Simulation summary

formula & symmetry & system & expt. & functional & remark & result \\
\hline
Y5Pb3 & P6_3/mcm & - & - & r²SCAN & - & A({0001})/A_total from the Wulff construction 2.6 % \\
CuCdGaS3 & Cc & - & - & r2SCAN+rVV10 & - & formation energy per atom -0.71 eV/atom \\
BaPbOTe & C2/m & (001) surface plane & - & r²SCAN & - & r²SCAN adsorption energy E_ads of molecularly adsorbed H2 -0.07 eV \\
La3NbO4Br6 & P63/m & (10-10) surface & - & r2SCAN+rVV10 & - & semilocal ionization energy 7.94 eV; semi-local DFT electron affinity (EA) 5.29 eV \\
Ca2Mg(CO3)3 & P31c & - & - & r2SCAN+rVV10 & - & modulus of rigidity 29 GPa; Young's modulus of elasticity 80 GPa \\
Ca2WO5 & Pnma & - & - & HSE06 & - & computed direct band gap 4.27 eV \\
Sc3SeS2 & C2/m & - & - & r2SCAN+rVV10 & - & formation energy per atom -2.05 eV/atom \\
scandium vanadate (ScVO4) & Cmcm & (112) surface plane & - & r²SCAN & - & IP 7.57 eV \\
Sr2CdTeO6 & P2_1/c & - & band gap = 3.8 eV (powder, diffuse reflectance) & HSE06 & - & computed band gap Eg 3.62 eV \\
ZnC2Se2O6F6 & R-3 & - & - & HSE06+D3 & - & magnetic moment 0.00 μB/atom \\
Ba3CrO6 & Cmc2_1 & - & - & r²SCAN & - & magnetic moment 0.00 μB/atom \\
Ag2SiP2 & I-42d & - & - & r²SCAN & - & magnetic moment 0.00 μB/atom \\
Ni7PdSi8 & P-1 & S_i & - & r²SCAN & - & volume change on inserting one S atom 20.0 Å3; M_tot(host cell + one S atom) − M_tot(host cell) 0.00 μ_B \\
Hf5BN4 & I4/m & - & - & r²SCAN & - & atomic volume 12.0 Å3/atom \\
Bi2TeO6 & Cmce & (131) surface & - & r²SCAN & about 1.8 eV less on a face of like energy; the crystal distorts in a learned potential & semi-local DFT electron affinity (EA) 4.89 eV; semilocal ionization energy 6.93 eV \\
Ti4Cu2O & Fd-3m & - & - & r²SCAN & - & modulus of rigidity 88 GPa; Young's modulus of elasticity 224 GPa \\
La2ZnO4 & Pnma & - & - & HSE06 & - & computed band gap Eg 4.39 eV \\
LaNi2In & Pmma & - & - & r²SCAN & - & modulus of rigidity 29 GPa; Young's modulus of elasticity 78 GPa \\
Co2As2O5 & P-1 & O_i & - & r2SCAN+U & - & interstitial oxygen binding energy 1.40 eV; volume change on inserting one O atom 5.1 Å3; M_tot(host cell + one O atom) − M_tot(host cell) 0.00 μ_B; abs(ΔV) for one added O atom 5.1 Å3 \\
HgS2O7 & P-1 & - & - & r²SCAN & - & computed band gap Eg 3.23 eV \\
Bi2Si3O9 & P6_3/m & - & - & HSE06 & - & computed band gap Eg 5.27 eV \\
Mn11Pd21 & P4/mmm & - & - & r²SCAN & - & elongation of the crystal's equilibrium form 1; ECS flatness 1; Wulff-averaged surface energy 1.596 J m⁻²; nanoparticle formation energy (size 5 nm) -0.250 eV/atom \\
TiCuAl & Amm2 & (010) surface plane & - & r²SCAN & - & surface energy σ 1.95 J m⁻² \\
fluoborite (Mg3(BO3)F3) & - & - & - & r2SCAN+U, scaled to measurement & - & Eem(Mn²⁺) from r²SCAN+U 1.85 eV \\
Y5In2O2 & Imma & - & - & r²SCAN & - & atomic volume 23.7 Å3/atom \\
SrLaMgTaO6 & P21 & - & - & HSE06 & - & computed direct band gap 5.91 eV; computed band gap with SOC 5.83 eV \\
Mn3WO6 & R3 & - & - & r²SCAN & - & formation energy per atom -2.13 eV/atom \\
calcite-type scandium borate & - & (10-14) surface plane & - & r²SCAN & - & surface energy σ 0.96 J m⁻² \\
Cu2ZnGeTe3S & Cm & interstitial Na & - & a hydrogen-like model (on r2SCAN+rVV10's band mass) & a hydrogen-like estimate & donor ionization energy 0.02 eV; deepest defect level measured from the nearest band edge 0.02 eV \\
MnCo3Si4 & R3 & (11-23) surface plane & - & r²SCAN & - & surface energy σ 1.94 J m⁻² \\
SrAs2O6 & P-31m & - & - & r²SCAN & - & electron polaron level below the CBM 2.08 eV; self-trapping energy of the electron polaron 0.39 eV; small electron polaron binding energy on a metal or metalloid site 0.39 eV \\
Y16TiMo15O48 & P-1 & - & - & r²SCAN & - & max. atomic moment 1.50 μ_B; net magnetization 0.02 T; energetic preference for ferromagnetism over the lowest-lying alternative ordering -136 meV per magnetic atom \\